Simulation summary

Within DFT (LDA), the (010) surface of InAlN2 (Pmn21) (17.7 Å film) (remark: doubtful: it includes the strain energy of another functional's geometry) is found to have a γ_surf of 3.74 J m-2.
A two-dimensional structure of Mg3ICl5 (P31m) (1-layer slab) was studied in r²SCAN+rVV10, where its VBM depth below vacuum equals 7.52 eV.
Within DFT-PBEsol, the Cu2O (111) surface (Pn-3m) (7.4 Å thick) is found to have a calculated band-gap energy of 0.60 eV. Experiment gives bulk Cu2O (Pn-3m) a band gap of 2.1 eV (direct).
W_Mo⁰ (site 3 of 3) in WMo3Se4Te4 (P3m1) (36-atom cell, μi = μi(pure element)) was studied in DFT-r2SCAN (remark: doubtful: it includes the strain energy of another functional's geometry), where its formation enthalpy equals 0.54 eV.
Within DFT-PBE, P_S in GeSnSTe (R3m) (1 out of 7) (remark: doubtful) is found to have an energy of substitution of 1.00 eV.
YZnAsO (P4/nmm) was studied in DFT-PBE, where its formation energy from the elements equals -1.83 eV per atom.
Within DFT-r2SCAN, the cubic SrF2 (111) surface (10.2 Å thick) is found to have a VBM depth below vacuum of 8.09 eV. Experiment gives SrF2 (Fm-3m) an ionisation energy of 10.96 eV (printed as work function, Fermi energy plus half the gap).
the zeta-Nb4C3 (11-20) surface (6.2 Å thick) was studied in DFT-PBEsol, where its γ_surf equals 3.47 J m-2.
Within PW91, the Sn2GeSeTe2 (010) surface (P21/m) (4.3 Å thick) is found to have a calculated band-gap energy of 0.92 eV.
Within WC, a neutral Li-on-Ag antisite in Li3Ag (Fm-3m) (32-atom cell) is found to have an electronic DOS in a window of about ±0.4 eV centered on the Fermi energy of 0.380 states/eV per atom.
The (110) surface of W (Im-3m) (4.5 Å film) was studied in WC, where its electronic DOS in a window of about ±0.2 eV centered on the Fermi energy equals 0.969 states/eV per atom.
Within DFT-PBEsol, zirconium-site vanadium (site 3 of 3) in ZrSiC2 (P3m1) (dopant: V, 11.1%) (remark: doubtful) is found to have a net spin magnetic moment per cell of 0.250 μB and a largest single-site spin moment (m_max) of 0.074 μB.
Al5GaN6 (P31m) was studied in MACE-MPA-0 (machine-learned potential), where its elastic stiffness constant C44 equals 97.01 GPa, its Poisson's ratio from the Hill-averaged bulk and shear moduli equals 0.247, its Vickers hardness (empirical model) equals 16.36 GPa, its speed of sound (longitudinal, polycrystalline) equals 9.357 km/s, its transverse wave speed cT in a polycrystalline solid equals 5.424 km/s and its θD from the mean sound velocity equals 809.5 K.
the GeSi2C2Sn (100) surface (I-4m2) (5.2 Å thick) was studied in DFT-PBEsol, where its calculated band-gap energy equals 0.00 eV.
Within DFT-PBEsol, the TaSiC2 (11-20) surface (R3m) (4.8 Å thick) is found to have a vacuum work function of 4.53 eV.
Within DFT-PBE, Mg2HgZn2Te5 (Cm) is found to have a lattice parameter a of 7.837 angstrom, a lattice parameter b of 4.524 angstrom and a c-axis length of 18.75 angstrom.
the ScGaO3 (100) surface (C2/m) (12.5 Å thick) was studied in DFT (LDA) (remark: doubtful: it includes the strain energy of another functional's geometry), where its γ_surf equals 0.79 J m-2.
A sheet of WSeTe (P-3m1) (2 layers) was studied in HSE06@PBE, where its calculated band-gap energy equals 1.36 eV.
Within DFT-r2SCAN, Au_Mg in MgScGaO4 (R3m) (1 out of 4) is found to have a net spin magnetic moment per cell of 0.999 μB and a largest single-site spin moment (m_max) of 0.479 μB.
the RhCo (11-20) surface (R-3m) (5.3 Å thick) was studied in DFT-PBE, where its vacuum work function equals 4.50 eV.
The (101) surface of L10 FePt (P4/mmm) (6.5 Å film) was studied in DFT-PBEsol, where its γ_surf equals 2.10 J m-2.
Ni_Ir in A15 Ti3Ir (1 out of 8) was studied in DFT-PBE, where its energy of substitution equals 1.56 eV.
Within DFT-r2SCAN, FePd5 (Cm) is found to have a calculated band-gap energy of 0.00 eV.
A sheet of Zn4PbGe3O8 was studied in AM05, where its formation energy from the elements equals -0.99 eV per atom.
Within DFT-PBEsol, a (001) film of TiO2 (about 9 Å thick, with Se for the outermost O) is found to have an E_vac − E_CBM of 5.03 eV.
Ge substituting for Si in NbSiAs (P4/nmm) (1 in 8) was studied in DFT-PBEsol, where its electronic DOS in a window of about ±0.4 eV centered on the Fermi energy equals 0.240 states/eV per atom.
Within DFT-PBEsol, Mn3Pd2Au (Cmmm) is found to have a net magnetization of 2.10 μB per atom.
Within DFT-r2SCAN, GaAlAsP (I212121) is found to have a Voigt–Reuss–Hill shear modulus of 50.18 GPa, an E_VRH of 124.9 GPa, a mixing energy relative to GaAlAs2 and GaAlP2 in the P-4m2 structure of 3.464 meV/atom, a Poisson's ratio from the Hill-averaged bulk and shear moduli of 0.244, a Vickers hardness (empirical model) of 7.577 GPa and a speed of sound (longitudinal, polycrystalline) of 6.168 km/s.
CsKTl2F6 (F-43m) was studied in DFT-PBE, where its atomic volume equals 22.5 Å^3/atom.
the In5P3Sb2 (100) surface (Imm2) (4.3 Å thick) was studied in PBEsol+D3(BJ) (remark: doubtful: it includes the strain energy of another functional's geometry), where its γ_surf equals 0.69 J m-2.
α-ZrSi (Pnma) (under -1.6% of biaxial strain in the (001) plane) was studied in DFT-PBEsol, where its lattice parameter a equals 6.837 angstrom, its lattice parameter b equals 3.715 angstrom and its c-axis length equals 5.317 angstrom. In experiments on ZrSi (Pnma), a = 6.993, b = 3.784, c = 5.3 Å (powder, Debye-Scherrer XRD, on the paper's own axes).
F_i⁰ in PbAl2S4 (Cccm) (calculated in a cell of 28 atoms) was studied in DFT-PBE (remark: doubtful: the moment doesn't fit the electron count, so bands are partly filled on this k-mesh), where its net spin magnetic moment per cell equals 0.778 μB and its largest single-site spin moment (m_max) equals 0.180 μB.